DFT results

Formula	Space group	expt.	Functional	Average volume per atom [Å3/atom]
CdS	P4_2/mnm	CdS (F-43m): volume 24.81 Å³/atom (diffraction)	Stillinger-Weber (force field)	27.3
Y3AuZn2	P-3m1	-	hybrid DFT (HSE06)	23.1
CdGa2Se4	P-42m	CdGa2Se4 (I-4): volume 25.28 Å³/atom (diffraction)	DFT (r2SCAN)	26.1
AlAsO4	F-43m	AlAsO4 (P3121): volume 13.68 Å³/atom (diffraction)	B1WC	19.9